Simulation summary

Task: estimate the r²SCAN result for the Ba-Zn-In compound BaZnIn3 (I4mm).
Answer: worst-axis resistivity scaling figure of merit ρ0 × λ 24.7 ×10⁻¹⁶ Ω m²

Task: estimate the r²SCAN result for K2PtRh2O6 (C2/m).
Answer: O 2p orbital occupancy per atom 4.9 and normalized first moment of the occupied O 2p projected density of states about the VBM -4.35 eV

Q: What does r²SCAN+rVV10 give for Sn6Te3Se2S (C2/m) (remark: metallic, and in good metals electrons carry most of the heat)?
A: The B/G is 1.64, the longitudinal acoustic velocity is 3.88 km s⁻¹, the transverse elastic wave velocity vt is 2.25 km s⁻¹, the mean sound velocity vm is 2.50 km s⁻¹, the θD is 243 K and the theoretical minimum κL is 0.50 W m-1 K-1.

Task: estimate the r²SCAN result for the La-Mg-Ag compound La2Mg6Ag (C2/m).
Answer: stiffness matrix element C46 9.6 GPa

Q: What does HSE give for Rb2FeF4 (I4/mmm)?
A: The computed electronic band gap is 3.59 eV.

Task: estimate the r²SCAN+rVV10 result for CH4AgClN2S (Pbca).
Answer: hole density-of-states effective mass 4.7 mₑ, effective density of states for holes at room temperature 2.6e+20 cm^-3 and splitting of the top two valence bands 0.00 eV

Q: What does r²SCAN+SOC give for Na3Tl3VBr8 (sodium thallium vanadium bromide) (R-3m)?
A: The magnetic anisotropy energy density is -0.010 MJ/m³, the magnetic anisotropy energy (MAE) is -0.029 meV per magnetic atom and the μ₀M_spin is 0.07 T.

Task: estimate the r²SCAN result for Y8IrZn2 (C2/m).
Answer: mean atoms-in-molecules (AIM) charge on Y 1.09 e, mean atoms-in-molecules (AIM) charge on Ir -3.66 e and mean atoms-in-molecules (AIM) charge on Zn -2.52 e

Q: What does r²SCAN give for the Mg-Rh-Pd compound Mg2RhPd (P4/mmm)?
A: The ħω_p (intraband, unscreened) is 5.67 eV, the lowest of the three principal unscreened plasma energies is 5.42 eV, the first (lowest) plasmon energy is 14.92 eV, the −ε′/ε″ (633 nm) is 0.60, the solar energy absorption of an opaque layer is 36 % and the VLT (10 nm film) is 31 %.

Task: estimate the r²SCAN+rVV10 result for BaPdBiSb (barium palladium bismuth antimonide) (Cmcm).
Answer: magnitude of the Pd quadrupole coupling constant 34.0 MHz, highest nuclear quadrupole resonance frequency of palladium 9.47 MHz, principal EFG component Vzz at the Bi site -47.6 ×10²¹ V/m², ηQ(Bi) 0.05, magnitude of the Bi quadrupole coupling constant 485 MHz and highest nuclear quadrupole resonance frequency of bismuth 80.9 MHz

Q: What does r²SCAN+U+rVV10 give for Rb2CdCrCl6 (rubidium cadmium chromium chloride) (I4/mmm)?
A: The paramagnetic Curie temperature θp is 63 K.

Task: estimate the r²SCAN result for La2Pt4AgZn3 (P-4m2).
Answer: average Bader volume of La 21.1 Å3, average Bader volume of Pt 23.5 Å3, average Bader volume of Ag 19.0 Å3 and average Bader volume of Zn 13.4 Å3

Task: estimate the r²SCAN result for the Nb-Au-Ga compound Nb3AuGa2 (Cmmm).
Answer: computed band gap in the presence of spin-orbit coupling 0.00 eV

Q: What does r²SCAN give for the Zn-In-Ga compound ZnInGa (C2/m)?
A: The mean atomic volume is 19.9 A^3/atom.

Q: What does r²SCAN+rVV10 give for H2O4S (C2/c)?
A: The magnitude of the S quadrupole coupling constant is 9.06 MHz and the highest nuclear quadrupole resonance frequency of sulfur is 4.83 MHz.

Q: What does r²SCAN give for CaGaF6 (calcium gallium fluoride) (Fm-3m)?
A: The Drude plasma energy ħΩ_p is 1.09 eV, the root mean square (RMS) electron velocity on the Fermi surface is 0.82 ×10⁵ m/s, the ρλ is 36.3 ×10⁻¹⁶ Ω m² and the transport spin polarization Pt is -100 %.

When Ni3O6Te (R3) is measured, the volume is 10.34 Å³/atom (diffraction).
Q: What does r²SCAN+U give for Ni3O6Te (R-3)?
A: The mean atomic volume is 10.9 A^3/atom.

Task: estimate the r²SCAN result for CaGe2NiSi (I4mm).
Answer: principal EFG component Vzz at the Si site -3.70 ×10²¹ V/m² and ηQ(Si) 0.00

Task: estimate the r²SCAN result for RhCuAg (P4/nmm).
Answer: heat of formation 0.07 eV atom⁻¹

Q: What does r²SCAN+rVV10 give for C13H16AgBrN2 (P-1)?
A: The splitting of the top two valence bands is 0.44 eV.

Q: What does r²SCAN give for La3Ir2Pt2Si4 (Immm)?
A: The first-neighbor distance r(Si–Si) is 2.42 angstrom, the distance between the nearest iridium and silicon atoms is 2.43 angstrom, the distance between the nearest platinum and silicon atoms is 2.46 angstrom, the distance between the nearest lanthanum and platinum atoms is 3.18 angstrom and the distance between the nearest lanthanum and silicon atoms is 3.19 angstrom.

Q: What does r²SCAN give for the Ca-Mg-Au-Ga compound CaMg2Au4Ga (R-3m)?
A: The hyperbolic bandwidth is 0.00 eV and the ⟨ε2^inter⟩ (800–2500 nm) is 45.

Task: estimate the r²SCAN+rVV10 shifted to the HSE06 gap result for Sr2SnSeS3 (Ama2).
Answer: refractive index for 589 nm light polarised parallel to the a-axis 2.37, nb(589 nm) 2.41 and n (E ∥ c, λ = 589 nm) 2.42

Q: What does r²SCAN give for the 119Sn Mössbauer spectrum of Ba-Ni-Pt-Sn compound Ba2NiPt4Sn3 (P-4m2)?
A: The average isomer shift relative to CaSnO3 or SnO2 is 1.78 mm/s.